Mg3CdPb2O8 (R-3m) was studied in PBE+D3(BJ) (remark: doubtful: it includes the strain energy of another functional's geometry), where its E_form equals -1.65 eV atom⁻¹.
Within DFT (LDA), the (010) face of Cd3ZnS2Se2 (Cm) (film 8.4 angstroms in thickness) is found to have a calculated bandgap of 1.46 eV.
The (110) face of CrB4 (Immm) (film 4.8 angstroms in thickness) was studied in DFT (LDA) (remark: doubtful), where its specific surface energy equals 2.89 J/m2.
Within r2SCAN+rVV10, the (0001) face of rhombohedral Bi (R-3m) (film 15.5 angstroms in thickness) (remark: doubtful) is found to have a work function of 4.17 eV. In the lab, Bi (rhombohedral, R-3m) shows a work function of 4.4 eV (photoelectric).
GeSiCSn (R3m) was studied in DFT-PBE, where its unit cell dimension a equals 3.769 Å, its c lattice constant equals 18.56 Å, its mass per unit volume equals 5.050 g/cm^3, its nearest-neighbor distance averaged over all atoms equals 2.111 Å and its smallest interatomic separation equals 1.897 Å.
Within DFT (LDA), dhcp Co (P63/mmc) is found to have a density of states within about 0.2 eV of the Fermi energy of 0.943 states/eV per atom, an average band velocity magnitude at EF of 3.084 10⁵ m/s, a near-EF spin polarization of -60.93 % and a highest spin moment of any atom of 1.603 μB. In experiments on Co (phase not stated), the ordered moment is 1.71 μB (for Co, spin moment, 3d plus 4s, neutron diffraction).
Within DFT-PBE, the Ir_Fe× defect in FeIrMn2 (Fm-3m) (32-site supercell) is found to have a density of states within about 0.4 eV of the Fermi energy of 0.948 states/eV per atom, a near-EF spin polarization of 66.19 %, a total magnetization of the cell of 57.28 μB and a highest spin moment of any atom of 2.734 μB.
The (11-20) face of ordered GaAs0.5Sb0.5 (P3m1) (film 10.6 angstroms in thickness) was studied in DFT-PBE, where its electron affinity (EA) equals 4.08 eV.
In6AsSb5 (P3m1) was studied in DFT-PBEsol, where its elastic modulus C33 equals 81.01 GPa, its elastic modulus C44 equals 18.46 GPa, its ν (Hill average) equals 0.296 and its empirical-model Hv equals 3.140 GPa.
A freestanding sheet of PtS2 (P-3m1) (5L) was studied in HSEsol, where its valence band maximum below the vacuum level equals 5.73 eV.
In8Al2P6SbAs3 (Pm) was studied in DFT (r2SCAN) (remark: doubtful: it includes the strain energy of another functional's geometry), where its excess enthalpy over a mechanical mixture of R3m In4AlP3As2 and R3m In4AlP3Sb2 equals -0.938 meV/atom.
Ag substituting for Si (site 4 of 4) in SiO2 (P1) (1 in 8) was studied in MS2, where its total magnetization of the cell equals 1 μB and its highest spin moment of any atom equals 0.384 μB.
A (110) surface slab of ScS (ca. 11 Å thick) was studied in optB88-vdW, where its work function equals 3.20 eV.
Within DFT (LDA), the (100) face of TiO2(B) (C2/m) (film 11.6 angstroms in thickness) is found to have a valence band maximum below the vacuum level of 7.83 eV. As measured, TiO2 (anatase, I41/amd) has an ionisation energy of 7.3 eV (valence band maximum relative to vacuum).
The V_Si× defect in beta-Si3N4 (28-atom simulation cell, Si-rich chemical potentials) was studied in PBE+D3 (remark: doubtful: it includes the strain energy of another functional's geometry), where its defect formation energy equals 11.16 eV.
The (110) face of RuIrGaAl (P4mm) (film 6.3 angstroms in thickness) was studied in DFT-PBEsol, where its work function equals 4.92 eV.
Within DFT (r2SCAN), a sheet of InSbSe3 (C2/m) (2 layers) is found to have a work function of 5.49 eV.
A neutral Mg interstitial in MgZn2S2Se (P3m1) (24-atom cell) was studied in DFT-PBE, where its largest atomic shift in the host crystal equals 2.721 Å.
Hf6W6Bi3Sb (R3) was studied in DFT-PBE, where its E_form equals 0.30 eV atom⁻¹.
LiSrSbS3 (P21/c) was studied in r2SCAN+SOC (remark: doubtful: it includes the strain energy of another functional's geometry), where its E_form equals -1.37 eV atom⁻¹.
A neutral Al-on-In antisite in In2AlAs3 (I-4m2) (30-atom cell) was studied in HSE06@PBE, where its calculated maximum bandgap in the neighbourhood of the Fermi energy equals 0.754 eV and its calculated occupied-unoccupied gap equals 0.754 eV.
Within DFT-PBE, Pb2ZrSnO6 (P4mm) is found to have a harmonic mean of the directional hole effective masses of 1.216 m0.
Within rev-vdW-DF2, a sheet of HfPtS4 (P2/m) (2 layers) (remark: doubtful: the cells may differ in a second way, such as a distortion that only some of them made, so their differences needn't come from the stated change) is found to have an electron affinity (EA) of 5.36 eV.
The (010) face of ordered GeS0.5Te0.5 (Cm) (film 8.1 angstroms in thickness) was studied in HSE06@PBE, where its calculated bandgap equals 1.47 eV.
Within r2SCAN+D3(BJ), P substituting for Te (site 4 of 4) in WMoTe4 (P21/m) (3.12% P) is found to have a density of states within about 0.4 eV of the Fermi energy of 0.282 states/eV per atom.
ScInYGaN4 (P2/m) was studied in DFT-PBEsol, where its unit cell dimension a equals 5.640 Å, its b lattice parameter equals 3.205 Å and its c lattice constant equals 5.661 Å.
Within DFT-PBEsol, ordered ZnTe0.5S0.5 (P-4m2) is found to have a mass per unit volume of 5.162 g/cm^3, a nearest-neighbor distance averaged over all atoms of 2.428 Å, a mean Te–neighbor distance (4 nearest neighbors) of 2.584 Å and a mean S–neighbor distance (4 nearest neighbors) of 2.376 Å.
The (001) surface of Fe2Si (I4/mmm) (13.2 Å film) was studied in WC, where its work function equals 4.64 eV.
The (110) face of rutile GeO2 (P42/mnm) (film 15.6 angstroms in thickness) was studied in rigid-ion Morse (force field), where its specific surface energy equals 1.92 J/m2.
Within rev-vdW-DF2, a freestanding sheet of graphite (C) (P63/mmc) (1 monolayer) (remark: doubtful) is found to have a work function of 4.40 eV. Experiment gives C (graphene, P63/mmc) a work function of 4.6 eV (monolayer).
Mg2Cd2Zn2SO5 (Cm) was studied in DFT-PBE, where its E_form equals -1.49 eV atom⁻¹.
Within MS2, Hf12CoAgBi4 (P-62m) is found to have a calculated bandgap of 0.00 eV.